We ran MACE-MPA-0 (machine-learned potential) on orthorhombic Co5 Ta3 Ti3 W1 (Imm2) and found that its bulk elastic modulus is 196 GPa. We ran PET-OMat-S (machine-learned potential) on orthorhombic As2 B5 P1 Sb2 (Imm2) and found that its bulk elastic modulus is 117 GPa. When rhombohedral Co1 Ni1 Pd2 (11-20) (R3m) (6.6 Å thick layer) is calculated with EAM (force field), the surface energy is 1.83 J/m2. When a neutral lithium monovacancy in tetragonal Li1 O1 (P4₂/mnm) (supercell of 32 atoms) is calculated with HSE06 hybrid DFT, the calculated widest DOS gap near the Fermi level EF is 3.820 eV, the calculated energy of the lowest unoccupied state relative to the highest occupied state is 1.329 eV, the total spin moment ms of the cell is 1 μB and the maximum atom-resolved spin moment is 0.346 μB. In experiments on undoped Li1 O1 (P63/mmc), the optical gap is 3.0 eV (powder, 295 K, UV/Vis diffuse reflectance). We ran DFT (PBEsol) on a (110)-oriented slab of N1 Rh1 Zr3 (roughly 9 angstroms thick, using the ordered phase's crystallographic axes, outermost zirconium atoms replaced by hafnium) and found that its density of states N(E) averaged over approximately EF ± 0.2 eV is 0.831 states/eV per atom. When tin incorporated on the copper sublattice in cubic As1 Cu3 S4 (P-43m) (1 in every 12 substituted) is calculated with DFT (PBEsol), the density of states N(E) averaged over approximately EF ± 0.4 eV is 0.384 states/eV per atom. When monoclinic Hf2 S3 (0 1 0) (C2/m) (15.9 Å thick layer) is calculated with HSE06 hybrid DFT, the calculated energy gap is 0.00 eV. When monoclinic B4 Mo3 Nb4 W1 (Cm) is calculated with DFT (PBEsol), the formation enthalpy is -0.56 eV per atom. We ran HSE06 hybrid DFT on tetragonal Br5 Cs2 F1 Re1 (1 0 0) (I4mm) (3.7 Å thick layer) (remark: not the ground state) and found that its ⟨dNN⟩ is 2.630 Å, its z_max − z_min of the slab's atomic positions is 3.600 Å and its smallest interatomic separation is 1.931 Å. When Br substituting for Se (site 1 of 3) in La3CuSnSe7 (P63) (1 in 14) is calculated with DFT (PBEsol) (remark: doubtful: it relaxed to a cell whose proportions differ from the given one's by over 8%), the calculated widest DOS gap near the Fermi level EF is 0.534 eV and the calculated energy of the lowest unoccupied state relative to the highest occupied state is 0.000 eV. When Hg substituting for Al (next to 7 Al and 5 W) in W2MoAl8 (C2/m) (1 in 24) is calculated with SevenNet-0 (machine-learned potential) (remark: doubtful: it relaxed to a cell whose proportions differ from the given one's by over 8%), the substitution energy E_sub is 1.50 eV. When a neutral Sr-on-Nb antisite in Sr3Nb4O12 (Im-3) (38-atom cell) is calculated with DFT (PBEsol), the density of states N(E) averaged over approximately EF ± 0.4 eV is 0.080 states/eV per atom. We ran HSE06 hybrid DFT on iron incorporated on the magnesium sublattice in CaTi2O4-type MgAl₂O₄ (1 in every 6 substituted) and found that its calculated energy of the lowest unoccupied state relative to the highest occupied state is 3.942 eV, its total spin moment ms of the cell is 4 μB and its maximum atom-resolved spin moment is 3.670 μB. When a neutral hafnium-on-arsenic antisite defect (site 2 of 2) in monoclinic As6 Ca3 Hf1 Sc2 (C2/m) (36-atom supercell, elemental reference states) is calculated with HSE06 hybrid DFT (remark: doubtful: it includes the strain energy of another functional's geometry), the E_form is 1.86 eV. We ran DFT-LDA on nitrogen incorporated on the carbon sublattice in orthorhombic C1 Ge3 Si3 Sn1 (Pmm2) (1 in every 4 substituted) and found that its density of states N(E) averaged over approximately EF ± 0.4 eV is 0.166 states/eV per atom. We ran DFT (PBEsol) on a neutral ruthenium monovacancy in tetragonal Co2 Ru1 W1 (P4/mmm) (32-atom supercell, elemental reference states) and found that its E_form is 2.38 eV. We ran PET-OMat-S (machine-learned potential) on tetragonal Ag2 Cu1 Mg1 (1 0 0) (I-4m2) (5.9 Å thick layer) and found that its surface energy is 0.96 J/m2. When tetragonal Ni3 Pt4 Sn1 (1 0 0) (I4/mmm) (7.8 Å thick layer) is calculated with DFT (PBEsol), the net magnetic moment μ is 0.24 μB per atom. We ran r2SCAN meta-GGA on orthorhombic Ba4 S2 Sb1 (Cmcm) and found that its density of states N(E) averaged over approximately EF ± 0.4 eV is 0.551 states/eV per atom. When a (10-10)-oriented slab of Ca1 Hg1 Sn1 (t ≈ 8 Å, outermost Hg atoms replaced with Ag) is calculated with DFT (PBEsol), the vacuum work function is 4.34 eV. When Tl substituting for In in Sr2Pt4Zn3In (P-4m2) (1 in 4) is calculated with rMS-RPBEl (remark: doubtful: it includes the strain energy of another functional's geometry), the substitution energy E_sub is 0.81 eV. When selenium incorporated on the nitrogen sublattice (next to 3 Be and 1 P) in orthorhombic Be2 N3 P1 (Cmc2₁) (1 in every 18 substituted) is calculated with r2SCAN+D3(BJ)-ATM, the total spin moment ms of the cell is 1 μB and the maximum atom-resolved spin moment is 0.148 μB. When orthorhombic Cr1 S3 Sb1 (0 0 1) (Pnma) (12.5 Å thick layer) is calculated with r2SCAN+rVV10, the maximum atom-resolved spin moment is 2.924 μB. When Mg substituting for Si in CoNiSi (Pnma) (1 in 8) is calculated with HSE12 (remark: doubtful: the average over energy may be far from the value at the Fermi level itself, and can even change the other way), the density of states N(E) averaged over approximately EF ± 0.4 eV is 0.203 states/eV per atom. We ran DFT (PBEsol) on Nb7B6S (C2) (middle pair) (remark: doubtful) and found that its binding energy Eb of the defect pair (negative for attraction) is 0.355 eV. We ran PET-OMat-S (machine-learned potential) on CdSn5Se6 (C2/m) and found that its G_VRH is 18.82 GPa, its Hill-averaged Young's modulus is 49.87 GPa, its ν (Hill average) is 0.325, its isotropic aggregate VP is 3.479 km s⁻¹, its vt (polycrystal) is 1.773 km s⁻¹ and its Debye temperature from elastic constants is 196.5 K. When monoclinic Ge1 Mg2 O8 Sn2 (C2/m) is calculated with HSE06 hybrid DFT, the calculated widest DOS gap near the Fermi level EF is 4.120 eV and the calculated energy of the lowest unoccupied state relative to the highest occupied state is 4.120 eV. When antimony incorporated on the selenium sublattice (4-fold site) in monoclinic Cd3 Pb1 Se2 Te2 (Cm) (1 in every 8 substituted) is calculated with DD-RSH-CAM (remark: doubtful: a missing or small moment may come from starting with too little spin, or none), the calculated widest DOS gap near the Fermi level EF is 0.660 eV, the calculated energy of the lowest unoccupied state relative to the highest occupied state is 0.000 eV, the total spin moment ms of the cell is 0.000 μB and the maximum atom-resolved spin moment is 0.000 μB. We ran r2SCAN+SOC on tetragonal C1 Hf1 N2 Nb2 (1 1 0) (I4mm) (4.4 Å thick layer) and found that its density of states N(E) averaged over approximately EF ± 0.2 eV is 0.446 states/eV per atom. We ran DFT (PBEsol) on hexagonal As1 Mo1 (P-6m2) and found that its density of states N(E) averaged over approximately EF ± 0.2 eV is 0.450 states/eV per atom and its mean magnitude of the group velocity on the Fermi surface is 5.519 10⁵ m/s. When copper incorporated on the iridium sublattice (next to 4 Ir and 8 Ta) in orthorhombic Ir4 Ta3 W1 (Pmmm) (1 in every 16 substituted) is calculated with DFT (PBEsol), the substitution energy E_sub is 1.34 eV. We ran PBEsol+DMFT on RuNiPt4 (Amm2) and found that its largest persistent d-electron local moment in the paramagnet is 0.456 μB, its maximum short-time (τ = 0) d-shell moment is 1.669 μB and its quasi-particle mass in units of the bare band mass is 1.412.